| Formula | Space group | Case | Functional | Remark | net magnetic moment μ [μ_B/atom] | experimental value |
|---|---|---|---|---|---|---|
| MoRhCo6 | P4/mmm | - | PBEsol+SOC | - | 0.74 | - |
| RbKNaCuF6 | F-43m | - | DFT (PBEsol) | - | 0.20 | - |
| manganese distannide (MnSn2) | I4/mcm | - | optPBE-vdW | - | 0.65 | - |
| WRhCoCu | F-43m | - | HSE06 hybrid DFT | - | 0.27 | - |
| NiTiO3 | R-3 | R-3 order with 62% unlike pairs | HSE06 hybrid DFT | not the ground state | 0.40 | - |
| ScMnCl5 | C2/c | up-down-up-down spin configuration | HSE06 hybrid DFT | - | 0.00 | - |
| MnBeSe2 | P-4m2 | magnetic configuration: parallel | r²SCAN0 | - | 1.25 | - |
| Pd9NiSb2 | P4/mmm | - | DFT (PBEsol) | - | 0.10 | - |
| Fe2Pd2Ni3 | C2/m | (001) biaxial strain, ε = -0.8% | DFT (PBEsol) | - | 1.16 | - |
| La2FeTe | R-3m | using the La2GaTe cell parameters | HSE06 hybrid DFT | - | 0.13 | - |
| orthorhombic MnCoSi | - | (001) biaxial strain, ε = +3% | MS1 | - | 1.30 | - |
| Mn3Al5 | Cmmm | +1.5% biaxial strain in the (001) plane, other dimensions held | r2SCAN meta-GGA | - | 0.00 | - |
| CuGeF4 | C2/c | at 3 GPa | BEEF-vdW | - | 0.17 | - |
| Fe3CoPtNi7 | Pmmm | (001)-plane biaxial strain: +1%, cell clamped out of plane | r2SCAN meta-GGA | - | 1.37 | - |
| MoFe2B4 | Immm | - | DFT (PBEsol) | - | 0.20 | - |
| Co2Ga2Se5 | P-3m1 | using the Mn2Ga2Se5 cell parameters | r²SCAN+rVV10 | - | 0.22 | - |
| Pd3CoPtNi7 | Pmm2 | - | DFT (PBEsol) | - | 0.67 | - |
| Ba2CoPtN | P4/mmm | external pressure of 2 GPa | HISS | - | 0.00 | - |
| B1 plutonium antimonide | - | (001) biaxial strain, ε = +1.5% | DFT-LDA | - | 2.50 | unstrained PuSb (Fm-3m): net moment = 0.335 μB/atom (by magnetisation measurements) |
| CaMnZnF6 | P312 | - | DFT (PBEsol) | - | 0.56 | - |
| Mn2Fe5Co3 | P2/m | - | PBEsol+SOC | doubtful | 0.63 | - |
| Mn2Pd12BiSb | I4/mmm | spins ferromagnetic | DFT (PBEsol) | - | 0.58 | - |
| Y2TiCoSi2 | P-4m2 | - | DFT-LDA | - | 0.00 | - |
| V2MoTe6 | P-6m2 | - | rev-vdW-DF2 | - | 0.19 | - |